Within r2SCAN, hexagonal Sr₃RuN₃ in P6₃/m is found to have a V/N of 19.8 Å3/atom.
Within r2SCAN+rVV10, rhombohedral anhydrous cadmium sulfate (CdSO₄) in R3̄ is found to have a V/N of 12.4 Å3/atom. Experimentally, CdSO4 (Pmn21) has a volume of 12.12 Å³/atom (diffraction).